BeHg2Se2Te (space group P3m1); SCAN0; computed direct gap Eg,dir: 1.359 eV
anti-La2O3-type Mg3N2; r2SCAN meta-GGA; computed direct gap Eg,dir: 2.340 eV [experiment: Mg3N2 (Ia-3): band gap = 2.8 eV]
In3GaAl6As6Sb4 (space group C2, #5), +2% axial strain in the [100] direction; sX-LDA; computed direct gap Eg,dir: 0.927 eV
SrPtH4 (space group Immm), +3.38% shear strain between [001] and [100]; HSE06 hybrid DFT; computed direct gap Eg,dir: 2.939 eV; directionally averaged hole effective mass (harmonic mean): 0.577 m_e; E_strain: 0.528 meV per atom; shearing stress (τ): 0.404 GPa
Cs2NaInF6 (space group Fm-3m); HSE06 hybrid DFT; computed direct gap Eg,dir: 7.784 eV; polycrystalline shear modulus in the Voigt-Reuss-Hill approximation: 18.26 GPa; Hill-averaged Young's modulus: 46.63 GPa; elastic stiffness coefficient c11: 53.37 GPa; elastic stiffness coefficient c12: 25.58 GPa; elastic stiffness coefficient c44: 21.92 GPa
GeN (space group Pnnm, #58); HSE06 hybrid DFT (remark: doubtful: the cell may not be fully relaxed); computed direct gap Eg,dir: 2.100 eV; polycrystalline shear modulus in the Voigt-Reuss-Hill approximation: 67.18 GPa; Hill-averaged Young's modulus: 159.3 GPa
Nb2MoO8 (space group Cmm2), +1% biaxial strain in the (001) plane; HSE06 hybrid DFT; computed direct gap Eg,dir: 2.976 eV; ⟨σ∥⟩ (tension positive): 5.008 GPa
C18H12N4 (space group P-1, #2), P = 1.5 GPa; HISS; computed direct gap Eg,dir: 2.424 eV
C4H4N8 (space group P21/c), at 1.5 GPa; BEEF-vdW; computed direct gap Eg,dir: 2.400 eV
InGaB4As6 (space group Cm, #8); PBE0; computed direct gap Eg,dir: 1.817 eV
In3Al2P3Sb2 (space group Imm2, #44); HSE06 hybrid DFT; computed direct gap Eg,dir: 1.162 eV; optical transition energy (median): 4.451 eV
S (space group C2/m, #12), P = 4 GPa; HSE06+D3(BJ); computed direct gap Eg,dir: 1.456 eV
Mg2PN3 (space group Cmc21), -1.2% uniaxial strain along [010]; RS-DDH; computed direct gap Eg,dir: 6.505 eV
barium cadmium titanium selenide (BaCdTiSe4) (space group P21/m, #11), ε_biax = +1% in the (100) plane; EV93; computed direct gap Eg,dir: 1.769 eV
Y2AsPO6 (space group R3m); HSE06 hybrid DFT; computed direct gap Eg,dir: 4.893 eV
Cr2MoS2Se4 (space group P3m1, #156); HSEsol; computed direct gap Eg,dir: 1.137 eV; optical transition energy (median): 3.550 eV